Calculated properties

ScIn3GaN5 (R3m) by SOGGA -> volume 14.3 A^3/atom
CsNaTe (P-6m2) by HSE06 -> volumetric mass density 3.613 g cm⁻³, average nearest-neighbor distance ⟨dNN⟩ 3.378 Å, a-axis lattice constant 5.242 Å, c lattice constant 5.476 Å, mean distance between the tellurium site and the 3 closest atoms 3.026 Å
Ti3Te2Se (R32) by RPA@r2SCAN -> formation energy from the elements -0.87 eV/atom
NaLiSrSiO4 (I-4), (001) in-plane biaxial strain of -3% by r2SCAN -> strain component in the direction normal to (001) 4.646 %
Sr3SSe2 (P-3m1) by LDA -> calculated minimum direct band gap 2.549 eV
Ru3Ga (Fm-3m), same cell size and shape as Fe3Ga by r2SCAN -> density of electronic states g(E) within roughly 0.2 eV on either side of the Fermi level 1.105 states/eV per atom, average Fermi velocity 2.193 10⁵ m/s
Ca2PtRh3 (R-3m) by PET-OMat-S (machine-learned potential) -> formation energy from the elements -0.58 eV/atom
ordered Ga0.5Al0.5N (R3m), biaxially strained by +2% in the (0001) plane, cell otherwise fixed by HSE06 -> calculated minimum direct band gap 3.741 eV
Mg2SiO4 (P-3m1), under uniaxial strain of -1.2% in the [1-100] direction by PBEsol (remark: without LO-TO splitting) -> highest Γ-point phonon frequency 958 cm⁻¹ [expt.: unstrained Mg2SiO4 (spinel, Fd-3m): highest zone-centre phonon 837 cm⁻¹ (powder, micro-Raman)]
KLiCu2Br4 (I222), +1% uniaxial strain along [010], other dimensions held by r2SCAN -> wavenumber of the lowest-lying optical phonon at the Brillouin zone centre (negative if imaginary) 35.28 cm⁻¹
Si2SeO3 (C2) by TM -> mh* (harmonic average over directions) 2.406 m_0
HfMoGe (Pnma), +1.5% biaxial strain in the (100) plane by r2SCAN+SOC -> density of electronic states g(E) within roughly 0.4 eV on either side of the Fermi level 0.420 states/eV per atom